DFT results

Crystal	Space group	Case	Theory	Remark	Result	expt.
Hf6ON	R-3	-	r²SCAN	-	F_vib(50 K) 39 meV/atom; F_vib(100 K) 35 meV/atom; F_vib(200 K) 17 meV/atom; F_vib(298 K) -11 meV/atom; F_vib(600 K) -137 meV/atom; F_vib(1000 K) -364 meV/atom	-
SeS₂ (selenium disulfide)	P1, #1	electron carriers	r2SCAN + spin-orbit coupling	-	thermoelectric power (TEP) at room temperature with doping of 1e+18 per cubic centimetre -492 μV K⁻¹; thermoelectric power (TEP) at room temperature with doping of 1e+19 per cubic centimetre -297 μV K⁻¹; thermoelectric power (TEP) at room temperature with doping of 1e+20 per cubic centimetre -131 μV K⁻¹; thermoelectric power (TEP) at room temperature with doping of 1e+21 per cubic centimetre -61 μV K⁻¹	-
Sr3V2O8	R-3m	holes	r2SCAN + spin-orbit coupling	-	thermoelectric power (TEP) at 900 K with doping of 1e+18 per cubic centimetre 854 μV K⁻¹; thermoelectric power (TEP) at 900 K with doping of 1e+19 per cubic centimetre 656 μV K⁻¹; thermoelectric power (TEP) at 900 K with doping of 1e+20 per cubic centimetre 457 μV K⁻¹; thermoelectric power (TEP) at 900 K with doping of 1e+21 per cubic centimetre 258 μV K⁻¹	-
perovskite potassium magnesium hydride	-	-	r²SCAN	-	E_hull 0.0 meV/atom; atomization energy per atom 2.27 eV/atom; crystal density 1.73 g/cm3	-
Bi₁₂FeO₂₀	I222, #23	for T = 300 K	r2SCAN+U	-	lattice thermal conductivity along the a axis 0.84 W/mK; lattice thermal conductivity κl in the b direction 0.86 W/mK; c-axis lattice thermal conductivity 0.91 W/mK	-
Li₂Ti₆O₁₃ (lithium hexatitanate)	C2/m, #12	for T = 300 K	r²SCAN	-	phonon thermal conductivity in the a direction inside one 100 nm grain 2.5 W/mK; lattice thermal conductivity along the b axis within a single 100 nm grain 5.0 W/mK; intragranular κ_lat along the c axis (grain size 100 nm) 3.9 W/mK	-
MgTi2O2(PO4)2	P21/c	-	r²SCAN	-	first-neighbor distance r(P–O) 1.53 Å; first-neighbor distance r(Ti–O) 1.73 Å; first-neighbor distance r(Mg–O) 2.05 Å	-
Al₂O₄Sn	Ama2, #40	-	r²SCAN	-	V/N 14.1 A^3/atom	-
rutile-type iridium oxide	-	-	r²SCAN	without LO-TO splitting	maximum zone-center phonon frequency (no LO-TO splitting) 755 cm-1	highest zone-centre phonon = 752 cm⁻¹ (rutile, Raman scattering)
Ga3O3(PO4)	R3m	-	r²SCAN	-	electronic contribution to the dielectric constant 3.21; ionic permittivity 5.61; refractive index n 1.79; birefringence magnitude 0.014; electronic zero-frequency reflectivity R(0) 0.080; electronic contribution to the polarizability 12.3 Å³ per formula unit	-
SiP₂O₇ (silicon pyrophosphate)	P2₁/c, #14	electron carriers	r2SCAN + spin-orbit coupling	-	thermoelectric power (TEP) at 900 K with doping of 1e+18 per cubic centimetre -549 μV K⁻¹; thermoelectric power (TEP) at 900 K with doping of 1e+19 per cubic centimetre -352 μV K⁻¹; thermoelectric power (TEP) at 900 K with doping of 1e+20 per cubic centimetre -168 μV K⁻¹	-
BaCl₂·H₂O	Pnma, #62	-	r²SCAN	-	E_form -2.00 eV/atom	formation enthalpy = -278.4 kcal/mol for BaCl2(H2O) (298 K)
FeGe₃Mn₂	Cmmm, #65	-	GGA-PBEsol	-	electron-phonon mass enhancement parameter λ of minority-spin carriers 0.30; λtr (minority spin) 0.31	-
Ca₅S₆Sn	C2/m, #12	for T = 300 K	r²SCAN	-	50% thermal conductivity accumulation frequency 62 cm-1; 90% thermal conductivity accumulation frequency 221 cm-1	-
Cd7ZnTe8	F-43m	-	r2SCAN+rVV10	-	αV/3 at 1000 K 5.7 10⁻⁶/K; αV/3 at 1300 K 5.7 10⁻⁶/K	-
CN₃Ti₄	Pm3̄m, #221	N(1s) photoemission peak	HSE	-	binding energy with respect to EF 396.86 eV	-
PtSc₂	Pnma, #62	-	r²SCAN	-	median phonon energy weighted by contribution to the resistivity at 77 K 8.9 meV	-
Pt₃O₄ (platinum(II,IV) oxide)	Pm3̄n, #223	-	r²SCAN	-	E_form -0.57 eV/atom	Pt3O4 (phase not stated): formation enthalpy = -39 kcal/mol (298 K)
rocksalt scandium phosphide	Fm3̄m, #225	p-type carriers	HSE06 + spin-orbit coupling	-	thermoelectric power (TEP) at 900 K with doping of 1e+18 per cubic centimetre -13 μV K⁻¹; thermoelectric power (TEP) at 900 K with doping of 1e+19 per cubic centimetre -13 μV K⁻¹; thermoelectric power (TEP) at 900 K with doping of 1e+20 per cubic centimetre -11 μV K⁻¹; thermoelectric power (TEP) at 900 K with doping of 1e+21 per cubic centimetre 7 μV K⁻¹	-
Bi₂S₂Se	R3̄m, #166	electron carriers	HSE06 + spin-orbit coupling	-	(S²σ/τ)_max at room temperature 2.9 ×10¹⁰ W/(m K² s); (S²σ/τ)_max at T = 600 K 8.0 ×10¹⁰ W/(m K² s); (S²σ/τ)_max at T = 900 K 13 ×10¹⁰ W/(m K² s)	-
tetragonal potassium borohydride	-	-	r²SCAN	-	εs 4.5	-
CoCuGeS₄	Imma, #74	for T = 300 K	r²SCAN	-	phonon thermal conductivity (κph) 12 W/mK; isotopically pure κph 12 W/mK; lattice thermal conductivity at a grain size of 100 nm 5.4 W/mK; phonon thermal diffusivity Dph 5.5 mm²/s; isochoric heat capacity Cv 2.22 MJ/(m³ K); mode-heat-capacity-weighted average anharmonic linewidth as a percentage of frequency 1.0	-
Cd₃Te₄Zn	I4̄2m, #121	-	r2SCAN + spin-orbit coupling	-	thermopower S (undoped, T = 600 K) -614 μV K⁻¹; thermopower S (undoped, T = 900 K) -399 μV K⁻¹	-
Ca2ZnP2	Cmc21	at 300 K	r²SCAN	-	phonon frequency below which 50% of the heat is carried for a grain size of 100 nm 70 cm-1; phonon frequency below which 90% of the heat is carried for a grain size of 100 nm 200 cm-1	-